O-vacancy defect near the interface of an amorphous Al₂O₃ film on amorphous InGaZn₄O₇, 3.0 Å into the amorphous Al2O3 from interface 1, at a site bonded to 3 Al
functional: HSE06 hybrid DFT
remark: one site in one model; shallow levels aren't counted; the defect moves or rebonds away from this site; a lower structure may be missing
stable charge across the gap of amorphous InGaZn4O7: 2 e

HfO₂ (amorphous), reaction Hf-O + CH3OH → Hf-OCH3 + H-O of one molecule with one Hf-O bond, at one 2.2 Å bond picked as typical, with the attacked Hf bonded to 8 O, and the leaving O to 3 Hf at angles of 103° and 144° to the bond
functional: transition-state theory on r2SCAN+rVV10
remark: not checked against measurements; a learned potential made the glass; other bonds change too; the search is unsure in glasses with a metal; the attacked bond doesn't fully break; no tunnelling or back reaction
log10 of the rate per bond in s⁻¹ (in equilibrium with the gas at 1 bar, 400 °C): -29.9
log10 of the rate per bond in s⁻¹ (in equilibrium with the gas at 1 bar, 900 °C): -16.0

the gas-phase reaction Ni(MeCp)2 + H2 → Ni(MeCp)H + MeCpH
functional: transition-state theory on PBE0-D3(BJ)
remark: not checked against measurements; the saddle lies below the separated products; oxidative addition wasn't searched
log10 of the rate per molecule in s⁻¹ under 100 Pa of the co-reactant (200 °C): -10.9
log10 of the rate per molecule in s⁻¹ under 100 Pa of the co-reactant (300 °C): -8.3
log10 of the rate per molecule in s⁻¹ under 100 Pa of the co-reactant (400 °C): -6.5

IrO(MeCp) adsorbed on Ir(111)
functional: rev-vdW-DF2
remark: this method missed its lab check
formation energy (against Ir(s), CH4(g), H2O(g) and H2(g)): 5.94 eV

clean Rh(111) surface, Mo atom (bonded to 2 O and 2 Cl, and to Rh of the surface) of intact adsorbed MoO2Cl2, coverage 1.01 per nm²
functional: RPBE ΔSCF on r2SCAN+rVV10 geometries
remark: not checked against measurements; at best metastable, as a reacted form is lower; less sure for a transition metal in a compound
core-level Mo 3d5/2 binding-energy shift (relative to Mo bonded to 2 O and 2 Cl in gaseous MoO2Cl2, after adding the adsorbate-free surface's work function): -4.70 eV

(OH + H)/Ge(100)-(2×1) (one pair per dimer, all OH on one side of the row), C atom (in C3H9Si; bonded to 3 H and Si; one of 3 alike) of the adsorbed product of the step O-H* + SiMe3(NMe2) → O-SiMe3* + HNMe2, coverage 0.78 per nm²
functional: r2SCAN on r2SCAN+rVV10 geometries
remark: the product may have lower forms
Bader charge of C (ground state): -0.71 e
Bader charge of C (with the core hole, counting its charge): -1.39 e
adsorbate's gain of Bader electrons with the core hole (which overstates the charge transfer): 0.10
range of the initial-state C 1s shifts over the like atoms (highest less lowest): 0.12 eV

ZnInGaO₄ [R3m, #160], Be dopant on an In site
functional: r2SCAN with HSE06 band edges
remark: a charge may not be stable; the carriers may be the host's own; this method missed its lab check
highest stable charge: 3 e

Cu diffusion along the (10-13)[1-210] symmetric tilt grain boundary in hcp Ru
functional: DFT (PBEsol)
remark: the same calculation in r2SCAN missed its lab check
energy of the substitutional Cu above the most stable state of Cu there: 0.00 eV
energy of the pair of substitutional Cu and a vacancy on Ru sites above the most stable state of Cu there: 2.12 eV

Y₃ReB₇ [Cmcm, #63], axes a < c < b
functional: r2SCAN meta-GGA
lattice constant a: 3.540 Å
lattice constant b: 15.809 Å
lattice constant c: 9.355 Å
experiment: a = 3.525, b = 15.8, c = 9.366 Å (diffraction, on the paper's own axes)

amorphous InGaZnO_x (In/Ga/Zn molar ratio 2/1/2), O atom (bonded to 2 In and 1 Zn; 2.94 Å from the defect) at interstitial H (charge -1; as H on metal; nearest metals Zn at 1.7 Å, In at 1.8 Å, In at 2.4 Å, In at 3.1 Å and Zn at 3.6 Å)
functional: r2SCAN meta-GGA
remark: such values missed their lab check; a learned potential made the glass; usually not the lowest form at this charge
quadrupole coupling C_Q of ¹⁷O: 5.39 MHz
field-gradient asymmetry η: 0.33

amorphous SiO₂ surface bearing 4.1 OH per square nanometre, etch step (*O)2SiF2 + H2O(g) → (*O)SiF2(OH) + *OH (H2O breaking the Si-O back bond; once the site has reacted with 1 HF), at a site where one Si atom starts bonded to F at 1.57, F at 1.57, O at 1.61, O at 1.61 Å, 1.45 nm² cell
functional: transition-state theory on rev-vdW-DF2//r2SCAN+rVV10
remark: r2SCAN+rVV10 missed its lab check on barriers; a higher saddle may lie on the way; one patch of a glass that a learned potential made; one site of one small amorphous model; the surface is metastable, as it has a lower form
log10 of the rate of crossing the barrier in s⁻¹ (from the gas at 1 Torr, per free site, 250 °C): -5.6
log10 of the rate of crossing the barrier in s⁻¹ (from the gas at 1 Torr, per free site, 600 °C): -2.5
log10 of the rate constant of crossing the barrier in s⁻¹ (from the adsorbed state, 25 °C): -11.8
log10 of the rate constant of crossing the barrier in s⁻¹ (from the adsorbed state, 250 °C): -1.4
log10 of the rate constant of crossing the barrier in s⁻¹ (from the adsorbed state, 600 °C): 4.2

gas-phase dissociative electron attachment e⁻ + TiCp2 → TiCp⁻ + Cp
functional: PBE0-D3(BJ)//ωB97X-D3(BJ)
remark: not checked against measurements; a ground state's spin is unsure
thermochemical threshold energy at 0 K: 4.40 eV

hexagonal GaN, Sb dopant on a Ga site, charge +2, no free-carrier scattering, 1e20 defects/cm³, averaged over directions
functional: PBEsol (partly with r2SCAN force constants) + T-matrix and Boltzmann transport
remark: the same calculation in r2SCAN missed its lab check on dopants that give free carriers; the defect's scattering is probably a little low
lattice thermal conductivity at 300 K (with only the defect's force-constant change): 171 W/(m K)

gaseous InCp, name: (cyclopentadienyl)indium
functional: CCSD(T)//ωB97X-D3(BJ)
remark: not checked against measurements; more diffuse functions might bind the anion more; the ion is at best metastable
adiabatic electron affinity (the anion is rearranged): -0.23 eV
anion vertical detachment energy (the anion is rearranged): 0.15 eV

antipolar orthorhombic (Pbca) ZrO2 with Ti on 6.25% of the cation sites, clamped to the polar phase's (001) plane at +2% biaxial strain, in its own lowest orientation, one quasi-random Zr30Ti2O64 cell
functional: HSE06 on r2SCAN+rVV10 geometries
remark: not checked against measurements
energy relative to the polar Pca21 film: 10.2 meV per formula unit

the aqueous equilibrium [WO2(C4H4O6)(OH)]⁻ + H2O ⇌ [WO2(C4H3O6)(OH)(H2O)]²⁻ + H⁺, ligand, in any protonation state: L-tartrate
functional: ωB97M-V/SMD//B3LYP-D4 with 12 explicit outer waters plus a DLPNO-CCSD(T) correction found without them
remark: the same calculation in ωB97M-V/SMD missed its lab check; the method's mean absolute error on like measurements is 1.9 log units
pKa at 25 °C: 4.4

hydroxylated monoclinic ZrO2(001), with 7.5 bridging OH per nm², surface Zr atom (bonded to 6 O; 1.2 Å below the surface's top heavy atom; one of 4 alike)
functional: PBEsol ΔSCF on r2SCAN+rVV10 geometries
remark: its lab check passed, but had no case like this; its calibration, in a metal, may not carry over; less sure for a transition metal in a compound
core-level Zr 3d5/2 binding energy (from the vacuum level, calibrated to one measured line): 186.23 eV

sapphire (Al₂O₃), Ca–C complex (Ca_Al–C_Al), charge -2, C1 symmetry, local vibrational mode: the highest of 2, mainly a stretch of O-C
functional: r2SCAN meta-GGA
remark: its lab check passed, but had no case like this
harmonic wavenumber: 1277 cm-1
harmonic wavenumber (¹³C in place of ¹²C at the defect's C): 1248 cm-1
harmonic wavenumber (¹⁸O in place of ¹⁶O at an O 1.31 Å from the defect's C): 1252 cm-1

zinc-blende SiGe [F-43m], Y on Si's site, an ordered alloy, net spin 0 μB at charge +1 and 1 μB at charge 0
functional: DD-r2SCAN
remark: a lower electronic state was found; such values missed their lab check
vertical emission energy if radiative (electron capture at charge +1): 0.83 eV
vertical photoionization energy (hole release from charge +1): 0.26 eV

W5Si3 [I4/mcm], antisite disorder, long-range order parameter 0.76, where 1 is ordered and 0 random
functional: DFT (PBEsol)
density of states at the Fermi level: 0.54 states/(eV atom)
energy above the perfect crystal: 0.139 eV/atom

gas-phase reaction GaBr3 + HF → GaFBr2 + HBr
functional: ωB97M(2)//PBE0-D3(BJ)
reaction enthalpy at 298 K: 41.6 kJ/mol

Sb-substituted ZnO (P63mc, Zn-site dopant fraction 2.78%, dopant concentration 1.2×10²¹ cm⁻³), periodic array of neutral dopants, at the undoped r2SCAN lattice, site symmetry 3m, no spin-orbit coupling
functional: TASK on r2SCAN geometries
remark: the same calculation in HSE06 missed its lab check; another form is close in energy, and other methods may prefer it
theoretical change in the band gap (undoped host with as many electrons in jellium): -0.068 eV
rise of the absorption edge (undoped host with as many electrons in jellium): 1.225 eV
optical effective mass (undoped host with as many electrons in jellium): 0.458 m_e
unscreened plasma energy (undoped host with as many electrons in jellium): 1.88 eV

structurally distorted (100)-oriented cubic TaN with a bare surface, N atom (bonded to 2 H, and to 2 Ta of the surface) of intact adsorbed NH2, coverage 0.65 per nm²
functional: PBEsol ΔSCF on r2SCAN+rVV10 geometries
remark: its lab check passed, but had no case like this; the thin slab distorts; the surface is metastable, as it has a lower form; the slab is probably too thin, so it may be 0.4 eV off
core-level N 1s binding energy (from the Fermi level, calibrated to one measured line): 398.63 eV
core-level N 1s binding-energy shift (relative to the substrate's own line): -0.01 eV

Al₃Ni [Pnma, #62], Al on the Ni site
functional: RPBE + dilute-defect thermodynamics
remark: not checked against measurements
effective formation energy at low temperature (stoichiometric crystal): 1.48 eV